Simulation summary

Formula, Space group, System, observed, Functional, Remark, Atomic volume [Å³ per atom]
Gd3Mn2C6, "P63/m, no. 176", -, -, PBE+U, -, 13
hexagonal MoP, -, under 5 GPa pressure, MoP (P-6m2) at ambient pressure: volume = 14.35 Å³/atom (diffraction), MACE-MPA-0 (machine-learned potential), -, 14
ordered Hf0.5Zr0.5O2, "Pc, no. 7", -, -, PBEsol, -, 11
Bi2Te, "P-3m1, no. 164", (0001) in-plane biaxial strain of +0.75%, -, GFN1-xTB (tight binding), -, 32
PbSb2Te4, "R-3m, no. 166", -, -, r2SCAN+rVV10, -, 33
Y2ScInN4, "I-4m2, no. 119", (001) in-plane biaxial strain of +3%, -, PBE, -, 14
ordered CdS0.75Se0.25, "R-3m, no. 166", -, -, PET-MAD-S 1.6 (machine-learned potential), -, 21
Sr2CaGa3Sn3H3, "R3, no. 146", -, -, PBEsol, -, 21
Ca2CrReO6, "Fm-3m, no. 225", -, -, PBE, doubtful, 12
Sn4C3Ge, Amm2, -, -, r²SCAN, -, 19
Hf3TiN4, Cmmm, -1% biaxial strain in the (100) plane, -, r²SCAN, -, 11
ordered Ga0.5Al0.5Sb, "P3m1, no. 156", -, -, revPBE, -, 31
Cu2ScAlO4, C2/m, -0.5% uniaxial strain along [010], -, r²SCAN, -, 11
β-AuSe, -, "initial symmetry C2/m, configuration 1", volume = 23.02 Å³/atom (diffraction), PBE+D4, -, 22
CoCu, "Pm-3m, no. 221", -, -, PBE, -, 11
Au4OS, "P-43m, no. 215", -, -, PBEsol, -, 20
Ga4AlAs5, I-4m2, -, -, LDA, -, 22
MnFeNi6, "P4/mmm, no. 123", -, -, PBE, -, 11
cubic BaTiO3, Pm-3m, +2% uniaxial strain along [001], unstrained BaTiO3 (Pm-3m): volume = 12.86 Å³/atom (diffraction), MACE-MPA-0 (machine-learned potential), -, 13
InGa3Se2S2, "P3m1, no. 156", (0001) in-plane biaxial strain of +1.2%, -, PBE+D3(BJ), -, 25
HfNbRu2O8, C2/m, -, -, MACE-MPA-0 (machine-learned potential), -, 12
Pb2SnTiO6, "R3m, no. 160", -, -, r²SCAN, -, 13
Ta6CN2, "P312, no. 149", -, -, LDA, -, 13
AgMg4As3, P-6m2, -, -, PET-OMAD-S (machine-learned potential), -, 22
Ba2PbTi3O9, "P4/mmm, no. 123", under 5 GPa pressure, -, PBE, -, 13
Ca2GaSi, Amm2, -, -, PBEsol, -, 24
paraelectric LiTaO3, -, -, LiTaO3 (R3c): volume = 10.56 Å³/atom (diffraction), revPBE, -, 11
PbB2GeO6, R-3, +3% biaxial strain in the (0001) plane, -, PBEsol, -, 11
Ag2Se, "I4/mmm, no. 139", -, Ag2Se (P212121): volume = 19.80 Å³/atom (diffraction), PBE+D3, -, 22
PbSnBi2, "R3m, no. 160", -, -, PBE, -, 45
CdHgZnS3, "P3m1, no. 156", -, -, PBE+D3(BJ), -, 24
VAlO3, "R3c, no. 161", ferromagnetic (10-10) sheets with alternating magnetization, -, PBE, -, 10